Simulation summary

| Formula | Symmetry | System | Functional | Remark | Result | observed |
|---|---|---|---|---|---|---|
| NbTl2RbSe4 | I-42m | - | HSE06 hybrid DFT | - | theoretical Eg^dir 2.772 eV | - |
| smithsonite (ZnCO3) | R-3c | at 6 GPa | DD-RSH-CAM | - | theoretical Eg^dir 9.435 eV | - |
| SnGe2SiO8 | P-4 | - | PBE0 | - | theoretical Eg^dir 5.986 eV | - |
| Ga4InP3As2 | Imm2 | on the lattice of InAl4P3As2 | rMGGAC | - | theoretical Eg^dir 2.213 eV | - |
| MgZn2O3 | I4/mmm | - | DD-RSH-CAM | - | theoretical Eg^dir 5.535 eV | MgZn2O3 (alloy, P63mc): band gap 3.99 eV (film, optical transmission) |
| Cu4Hg2SiGeS8 | Pm | +0.5% uniaxial strain along [100] | HSE06 hybrid DFT | - | theoretical Eg^dir 1.462 eV; E_strain 0.182 meV atom⁻¹; σ_uniaxial (tensile > 0) 0.589 GPa | - |
| baddeleyite-type HfO2 | - | -3.6% uniaxial strain along [100], other dimensions held | PBE0 | - | theoretical Eg^dir 6.610 eV | unstrained HfO2 (monoclinic, P21/c): smallest direct gap 5.61 eV (powder, 300 K, diffuse reflectance) |
| ZnMg3O4 | Pmmm | - | HSE06 hybrid DFT | - | theoretical Eg^dir 5.416 eV | - |
| Cu2TlCsBr3Cl | P1 | -1.2% biaxial strain in the (001) plane | HSE06 hybrid DFT | - | theoretical Eg^dir 4.002 eV | - |
| Bi4SSe3Te2 | R3m | - | DFT-LDA | - | theoretical Eg^dir 0.580 eV | - |
| SnSiO4 | I-4 | at 7.5 GPa | DFT (PBEsol) | - | theoretical Eg^dir 3.041 eV | - |
| HgCu2Br2I2 | P1 | - | HSE06 hybrid DFT | - | theoretical Eg^dir 1.789 eV | - |
| Cs3RbTe2 | P-4m2 | at 0.5 GPa | r2SCAN meta-GGA | - | theoretical Eg^dir 2.256 eV | - |
| InKO2 | P63/mmc | on the lattice of KRhO2 | HSE06 hybrid DFT | - | theoretical Eg^dir 4.701 eV | - |
| Ag2PbO2 | C2/c | +2.4% biaxial strain in the (010) plane | DD-PBE0 | - | theoretical Eg^dir 2.549 eV | - |
| Sn2Si3 | Imm2 | at 3 GPa | HISS | doubtful | theoretical Eg^dir 0.306 eV | - |
| MgZnO2 | P63mc | at 9 GPa | HSE06 hybrid DFT | - | theoretical Eg^dir 3.613 eV | MgZnO2 (alloy, P63mc): band gap 4.5 eV (film) |
| Mg2SrP2O8 | P-3 | - | HSE06 hybrid DFT | - | theoretical Eg^dir 6.687 eV | - |
| In2ScN3 | Immm | - | HSE06 hybrid DFT | - | theoretical Eg^dir 2.501 eV | - |
| AlNaS2 | I-42d | on the lattice of AgAlS2 | DD-PBE0 | - | theoretical Eg^dir 5.986 eV | - |
| TiIrBi | F-43m | - | TPSSh | - | theoretical Eg^dir 1.320 eV | - |
| BeSe | P-3m1 | - | r²SCAN+D3(BJ) | - | theoretical Eg^dir 4.768 eV | BeSe (zincblende, F-43m): smallest direct gap 5.5 eV (direct gap at zone centre) |
| RbNaTeBr4Cl2 | C2 | - | r2SCAN meta-GGA | - | theoretical Eg^dir 2.985 eV | - |
| Sc2Y3AlN6 | Cmmm | - | DD-PBE0 | - | theoretical Eg^dir 1.179 eV | - |